Computed values

r²SCAN+SOC predicts that YAu4Ag2 (I4/mmm) has an energy of formation of -0.43 eV/atom. GGA-PBEsol gives SrPbCdO2ICl (Cm) a hole mass (harmonic mean over directions) of 0.998 m_e, a shear modulus (Hill average) of 14.09 GPa, a Young's modulus (Hill average) of 36.43 GPa, a Poisson's ratio (Hill average) of 0.292 and a longitudinal speed of sound in a polycrystal of 2.820 km/s. HSE06+D3(BJ) predicts that TiMo3S6Te2 (P3m1) (+1.5% biaxial strain in the (0001) plane) has a theoretical band gap of 0.00 eV. HSE predicts that Cd2HgS2Te (P3m1) has a theoretical smallest direct gap of 0.203 eV, a shear modulus (Hill average) of 16.79 GPa, a Young's modulus (Hill average) of 45.31 GPa, an elastic constant C11 of 77.04 GPa, an elastic constant C12 of 37.25 GPa and an elastic constant C13 of 34.03 GPa. r²SCAN predicts that Ag5In (P-62m) (remark: without LO-TO splitting) has a top optical phonon of 159 cm-1. Experimentally, Pb3O4 (Pbam) has a volume of 18.19 Å³/atom (200 K, diffraction). vdW-DF3-opt1 gives Pb3O4 (P21/c) a volume of 18.4 Å³/atom. GGA-PBEsol predicts that CuAg (I41/amd) has a lowest optical phonon at the zone centre (negative if imaginary) of 123.2 cm⁻¹, a resistivity from phonons at 300 K (in the basal plane) of 2.003 μΩ cm, a resistivity from phonons at 300 K (along c) of 2.103 μΩ cm, an electron-phonon coupling constant λ of 0.148 and an electrons' mean free path at 300 K of 38.31 nm. rVV10 gives Ti3S4Te2 (P3m1) a bulk modulus of 37 GPa. PET-OMat-S (machine-learned potential) gives TaIrAl (Imma) a bulk modulus of 221 GPa. MACE-MPA-0+D3(BJ) (machine-learned potential) predicts that MgCdZn3O5 (R3m) (remark: without LO-TO splitting) has a top optical phonon of 598 cm-1. In the lab, AlN (F-43m) shows a smallest direct gap of 5.93 eV (film, spectroscopic ellipsometry). HSE gives AlN (aluminum nitride) (P63/mmc) a theoretical smallest direct gap of 6.707 eV. In the lab, AlAs (zincblende, F-43m) at ambient pressure shows a density of 3.7 g/cm³ (298 K). r²SCAN predicts that WZ aluminum arsenide (at 4 GPa) has a lattice constant a of 3.941 Å, a lattice constant c of 6.486 Å, a density of 3.879 g/cm³, a mean distance to the nearest neighbour of 2.418 Å, a shortest distance from As to its first shell of neighbours of 2.418 Å and a longest distance from As to its first shell of neighbours of 2.426 Å. Measurements on NaH2N (Fddd) find a highest zone-centre phonon of 3258 cm⁻¹ (powder, 295 K, Raman spectroscopy). PBEsol+D3(BJ) predicts that NaH2N (P-421m) (remark: without LO-TO splitting) has a top optical phonon of 3202 cm-1. HSE gives LaZnAs (P63/mmc) a theoretical band gap of 0.00 eV. GGA-PBEsol predicts that ζ′-Au5Sn has a density of states within about 0.2 eV of the Fermi level of 0.272 states/eV per atom. GGA-PBEsol predicts that ZrWO4 (Pc) has a lowest optical phonon at the zone centre (negative if imaginary) of 126.4 cm⁻¹. GGA-PBEsol gives CsCu2RhCl6 (R-3) (at 6 GPa) a lowest optical phonon at the zone centre (negative if imaginary) of 32.20 cm⁻¹. GGA-PBEsol gives In4BSb5 (Imm2) an energy of formation of 0.12 eV/atom. HSE predicts that Ti2TaMoNb2C6 (C2) has a density of states within about 0.4 eV of the Fermi level of 0.255 states/eV per atom. LDA (VWN) predicts that WRuAl2 (I4/mmm) has a density of states within about 0.2 eV of the Fermi level of 0.729 states/eV per atom and a mean Fermi velocity of 5.142 10⁵ m/s. GGA-PBEsol gives Ga2S2Se (Cc) a theoretical smallest direct gap of 1.642 eV. r²SCAN gives V3ZnC2 (P63/mmc) a density of states within about 0.4 eV of the Fermi level of 0.538 states/eV per atom. MACE-MPA-0 (machine-learned potential) gives Hg7S3Te4 (Imm2) (remark: without LO-TO splitting) a top optical phonon of 232 cm-1. BLYP+D3 gives Li2ClBr (P-4m2) (at 1 GPa) a volume of 21.1 Å³/atom. r²SCAN+D3(BJ)-ATM gives Ag2InGaTe4 (I-42m) a volume of 31.9 Å³/atom. HSEsol gives CaEuPdPtGe6 (Amm2) a theoretical band gap of 0.00 eV. PET-MAD-S 1.6 (machine-learned potential) gives BaAsF (Cmcm) (-1% isotropic strain within the (001) plane) a volume of 23.6 Å³/atom. r²SCAN+D3(BJ)-ATM predicts that Ag2LuGaSe2Te2 (C2) has a volume of 29.6 Å³/atom. DD-RSH-CAM predicts that Cu3TaS3Te (R3m) has a theoretical band gap of 2.96 eV. DFT-LDA predicts that CaMgZn (I4mm) (cell parameters taken from CaMgCu) has a density of states within about 0.2 eV of the Fermi level of 0.523 states/eV per atom and a mean Fermi velocity of 5.862 10⁵ m/s. SevenNet-0 (machine-learned potential) gives In3BN4 (P-43m) a shear modulus (Hill average) of 60.26 GPa, a Young's modulus (Hill average) of 159.3 GPa, an elastic constant C11 of 205.2 GPa, an elastic constant C12 of 121.1 GPa, an elastic constant C44 of 76.71 GPa and a Poisson's ratio (Hill average) of 0.322. r²SCAN gives Zr6ScGa2O3 (C2/m) a lowest optical phonon at the zone centre (negative if imaginary) of 74.00 cm⁻¹.